[B3PW91] GeSi7 in Pm: calculated Eg = 1.45 eV
[DFT (PBEsol)] NiCuZn2 intermetallic in Pmmm: calculated Eg = 0.00 eV
[r²SCAN+SOC] L21 NbRu2Al: calculated Eg = 0.00 eV
[DFT (r2SCAN)] NbO2 in I41/amd, +0.5% uniaxial strain along [110]: calculated Eg = 0.00 eV; vs experimental value: unstrained NbO2 (I41/a): band gap 0.88 eV
[HSE06@PBE] InGaPAs in P3m1, -3% strain applied along the [0001] axis: calculated Eg = 0.84 eV
[rev-vdW-DF2] AlNbSb2Cl2 in P2/m, constrained to the AlNbAs2Cl2 lattice: calculated Eg = 0.00 eV
[PBE+D3(BJ)] Al4TeSe2S in P3m1, constrained to the Ga4TeSe2S lattice: calculated Eg = 0.74 eV
[DFT (PBE)] Fe4PtNi3 in C2/m: calculated Eg = 0.00 eV
[optB88-vdW] Fe3Co2Ni intermetallic in P4/mmm: calculated Eg = 0.00 eV
[DFT (PBE)] NaAu4Sb2 in R-3m: calculated Eg = 0.00 eV
[B3LYP] BiSbSe2Te in R3m, biaxially strained by -1.2% in the (0001) plane: calculated Eg = 1.03 eV; vs experimental value: unstrained BiSbSe2Te (tetradymite solid solution, R-3m): band gap 0.3 eV (77 K, scanning tunneling spectroscopy)
[rev-vdW-DF2] TiTaSiGe in Pmmm, -2% biaxial strain in the (001) plane: calculated Eg = 0.00 eV